{"formula": "orthorhombic CuFe2S3", "xc": "r2SCAN+rVV10", "unit-cell parameter a [Å]": 6.191, "cell length b [Å]": 10.968, "unit-cell parameter c [Å]": 6.396, "experimental value": "a = 6.226, b = 11.102, c = 6.455 Å (diffraction, on the paper's own axes)"}
{"formula": "Ti5Ge3", "sg": "P63/mcm", "xc": "HSE", "site-resolved spin magnetic moment of Ti [Bohr magnetons]": 0.00}
{"formula": "kesterite CZGeS", "xc": "r²SCAN", "mean atomic volume [A^3/atom]": 19}
{"formula": "perovskite praseodymium scandium oxide", "xc": "optB86b-vdW", "unit-cell parameter a [Å]": 5.808, "cell length b [Å]": 8.039, "unit-cell parameter c [Å]": 5.608, "experimental value": "a = 5.78, b = 8.025, c = 5.608 Å (298 K, diffraction, on the paper's own axes)"}
{"formula": "antifluorite Mg2Ge", "sg": "Fm-3m", "xc": "revPBE+D3", "E_f [eV atom⁻¹]": -0.3, "experimental value": "formation enthalpy -120 kJ/mol, or -0.4 eV/atom (most negative of the published measurements)"}
{"formula": "Ag5IO6", "sg": "R-3c", "xc": "rVV10", "E_f [eV atom⁻¹]": -0.3}
{"formula": "HoIr", "sg": "No. 221", "xc": "BLYP", "E_f [eV atom⁻¹]": -1.0, "experimental value": "formation enthalpy -161 kJ/mol, or -0.836 eV/atom (298 K, high temperature calorimetry)"}
{"formula": "CdCl2-type nickelous iodide", "xc": "r²SCAN", "calculated energy gap [eV]": 1.2, "experimental value": "band gap 1.7 eV (charge-transfer gap)"}
{"formula": "tetrachlorotitanium (TiCl4)", "sg": "No. 14", "case": "r2SCAN+rVV10 optimized structure", "xc": "RPA", "remark": "from hcp Ti", "E_f [eV atom⁻¹]": -1.7}
{"formula": "zinc-blende beryllium monosulfide", "sg": "No. 216", "case": "geometry optimized with r2SCAN", "xc": "r2SCAN with spin-orbit coupling", "calculated energy gap [eV]": 3.6, "experimental value": "band gap 5.5 eV"}
{"formula": "CsHoZnTe3", "sg": "No. 63", "xc": "HSEsol", "mean atomic volume [A^3/atom]": 35, "experimental value": "volume 35.31 Å³/atom (153 K, diffraction)"}
{"formula": "Fe2CoGa", "sg": "No. 216", "xc": "r2SCAN+D4", "unit-cell parameter a [Å]": 5.709}
{"formula": "uvarovite garnet Ca3Cr2Si3O12", "xc": "r2SCAN+D4", "bulk elastic modulus [GPa]": 164, "experimental value": "bulk modulus 155 GPa (uvarovite, powder, 298 K, Birch fit with B' fixed at 5, high-pressure X-ray diffraction)"}
{"formula": "tetragonal silver indium disulfide", "xc": "vdW-DF3-opt2", "mean atomic volume [A^3/atom]": 24, "experimental value": "volume 24.16 Å³/atom (diffraction)"}
{"formula": "Y3Fe5O12", "sg": "Ia-3d", "xc": "B3LYP", "elastic constant C33 [GPa]": 256, "elastic constant C44 [GPa]": 76.8, "elastic constant C66 [GPa]": 76.8, "experimental value": "C44 76.4 GPa (garnet, single crystal, 300 K)"}
{"formula": "Ga4SnSe7", "sg": "No. 7", "xc": "r²SCAN", "unit-cell parameter a [Å]": 7.641, "cell length b [Å]": 6.740, "unit-cell parameter c [Å]": 13.151, "experimental value": "a = 7.577, b = 6.666, c = 13.023 Å (293 K, X-ray diffraction, on the paper's own axes)"}
{"formula": "half-Heusler LaPdBi", "xc": "revPBE+D3", "unit-cell parameter a [Å]": 6.827, "experimental value": "a = 6.82 Å"}
{"formula": "tellurobismuthite (dibismuth tritelluride)", "xc": "r2SCAN+D3", "remark": "of the electrons alone, at long wavelengths", "refraction index": 4.91, "optical birefringence": 1.01, "experimental value": "refractive index 9 (at 15000 nm)"}
{"formula": "A15 triniobium germanide", "sg": "No. 223", "xc": "DFT-LDA", "magnetization M [μB/atom]": 0.0}
{"formula": "dolomite calcium magnesium dicarbonate", "sg": "No. 148", "xc": "GGA-PBE", "static εr": 8, "experimental value": "static permittivity 6.8 (dolomite, at GHz frequency)"}
{"formula": "PbF2", "sg": "Fm-3m", "xc": "HSE06+D3", "calculated energy gap [eV]": 5.7, "experimental value": "band gap 5.0 eV (cubic)"}
{"formula": "Ni2Mo3O8", "sg": "No. 186", "xc": "rVV10", "unit-cell parameter a [Å]": 5.813, "unit-cell parameter c [Å]": 9.975, "experimental value": "a = 5.747, c = 9.863 Å (15 K, neutron powder diffraction)"}
{"formula": "wurtzite beryllium monoxide", "sg": "No. 186", "xc": "AM05", "elastic constant C33 [GPa]": 469, "elastic constant C44 [GPa]": 136, "elastic constant C66 [GPa]": 156, "experimental value": "C33 491.6 GPa (wurtzite, single crystal, 298 K, adiabatic), C44 147.7 GPa (wurtzite, 298 K, ultrasonic), C66 167 GPa (hexagonal)"}
{"formula": "alpha-yttrium", "xc": "HSE", "unit-cell parameter a [Å]": 3.650, "unit-cell parameter c [Å]": 5.886, "experimental value": "a = 3.648, c = 5.732 Å (α, 298 K)"}
{"formula": "cubic double perovskite barium zinc tungstate", "xc": "r2SCAN+D3", "electronic contribution to the dielectric constant": 4.57}
{"formula": "rutile manganous fluoride", "case": "using the r2SCAN+U-optimized structure", "xc": "GGA-PBEsol", "remark": "on the structure from r²SCAN+U", "electronic contribution to the dielectric constant": 2.96, "experimental value": "electronic permittivity 2.25 (rutile, single crystal, along c, infrared reflectivity)"}
{"formula": "KGaSnSe4", "sg": "No. 23", "xc": "GGA-PBEsol", "calculated energy gap [eV]": 1.6, "experimental value": "KGaSnSe4 (β, monoclinic): band gap 1.73 eV (composition K0.996Ga1.038Sn0.963Se4)"}
{"formula": "nickelous oxide (NiO)", "sg": "No. 225", "xc": "r2SCAN0", "remark": "without LO-TO splitting", "maximum zone-center phonon frequency (no LO-TO splitting) [cm⁻¹]": 406, "experimental value": "highest zone-centre phonon 399 cm⁻¹ (at room temperature, by infrared reflectivity, on a single crystal)"}
{"formula": "Cu2O(SO4)", "sg": "C2/m", "xc": "vdW-DF2", "mean atomic volume [A^3/atom]": 13, "experimental value": "volume 11.94 Å³/atom (diffraction)"}
{"formula": "BaV2O6·H2O", "sg": "No. 19", "xc": "BLYP", "remark": "it relaxed far from the starting structure", "bulk elastic modulus [GPa]": 16}
{"formula": "scheelite-type potassium metaperiodate", "xc": "r2SCAN0", "E_f [eV atom⁻¹]": -0.7, "experimental value": "formation enthalpy -467.23 kJ/mol (298 K)"}
{"formula": "C15 ZrMo2", "sg": "No. 227", "xc": "optB88-vdW", "magnetization M [μB/atom]": 0.0}